PBEsol+D3 gives the (11-20) surface of InAlN2 (P3m1) (6.6 Å film) an ionization energy of 5.44 eV.
PBE+D4 predicts that a (111)-oriented cubic SrF2 surface (Fm-3m, No. 225) (film thickness 16.6 Å) has an ionization energy of 7.73 eV. In experiments on SrF2 (Fm-3m), the ionisation energy is 10.96 eV (printed as work function, counted from valence band top).
PBEsol+D3(BJ) predicts that a (11-20)-oriented Al3Ga2Sb4As surface (R3m, No. 160) (film thickness 4.3 Å) has an ionization energy of 5.00 eV.
HSE06 gives a sheet of NbAlN2Br2 (Pm, No. 6) (1L) an ionization energy of 6.19 eV.
PBE predicts that a (11-20)-oriented HfBaO2 surface (R3m, No. 160) (film thickness 7.4 Å) has an ionization energy of 2.26 eV.
PBE gives a sheet of Si2GeP3 an ionization energy of 5.78 eV.
optB86b-vdW predicts that a (11-20)-oriented GaCaGeH surface (P3m1, No. 156) (film thickness 4.2 Å) has an ionization energy of 4.18 eV.
optB88-vdW gives a (001)-oriented ZrGeO4 surface (I4_1/a, No. 88) (film thickness 5.3 Å) an ionization energy of 7.43 eV.
rev-vdW-DF2 gives a sheet of ScGeBiTe4 (R3m) (1 layer) (remark: doubtful) an ionization energy of 4.77 eV.
TPSS predicts that a (11-20)-oriented Cd3Se2Te surface (P3m1, No. 156) (film thickness 4.4 Å) has an ionization energy of 5.59 eV.
LDA gives the (10-10) surface of hexagonal Na3Sb (P63/mmc) (4.6 Å film) an ionization energy of 3.02 eV. Experimentally, Na3Sb (P63/mmc) has an ionisation energy of 3.1 eV (film, effective photoemission threshold of photocathode).
rev-vdW-DF2 predicts that a sheet of MoWO6 (Pm, No. 6) (1L) (remark: doubtful) has an ionization energy of 8.40 eV.
r²SCAN gives a (010)-oriented HgCd2SeTe2 surface (Imm2, No. 44) (film thickness 9.2 Å) an ionization energy of 5.49 eV.
PBE gives the (11-20) surface of TiSiC2 (P63mc) (4.8 Å film) an ionization energy of 4.18 eV.
vdW-DF2 gives a (110)-oriented cubic InP surface (F-43m, No. 216) (film thickness 8.3 Å) an ionization energy of 5.41 eV. As measured, the (110) surface of InP (F-43m) has an ionisation energy of 5.85 eV ((110) face, photoemission).
PBEsol gives a (110)-oriented chalcopyrite CdGeAs2 surface (I-42d, No. 122) (film thickness 12.6 Å) an ionization energy of 4.99 eV.
PBE+D3(BJ) gives a sheet of 1T-PtSe2 (P-3m1) (2 layers) an ionization energy of 4.79 eV.
HSE03 predicts that a (0001) film of TiMgO3 (thickness ≈ 9 Å, Ge substituted for the outermost Mg) has an ionization energy of 6.69 eV.
revPBE predicts that a (11-20)-oriented Zn3CdS2Se2 surface (P3m1, No. 156) (film thickness 4.0 Å) has an ionization energy of 5.91 eV.
HSE06 gives a sheet of BiSbTe3 (R3m, No. 160) (2 monolayers) (remark: doubtful) an ionization energy of 4.97 eV.
HSE03 predicts that a (001)-oriented cristobalite-type GeO2 surface (P4_12_12, No. 92) (film thickness 9.1 Å) has an ionization energy of 9.17 eV.
PBEsol predicts that a (001)-oriented rock salt BaO surface (Fm-3m, No. 225) (film thickness 13.7 Å) has an ionization energy of 3.14 eV. When BaO (Fm-3m) is measured, the ionisation energy is 5 eV (photoemission threshold).
PBEsol+D3(BJ) gives a (010)-oriented AlInO3 surface (Cc, No. 9) (film thickness 12.3 Å) an ionization energy of 6.56 eV.
PBEsol gives a (10-10)-oriented MgCd5S5Se surface (P31m, No. 157) (film thickness 6.2 Å) an ionization energy of 6.11 eV.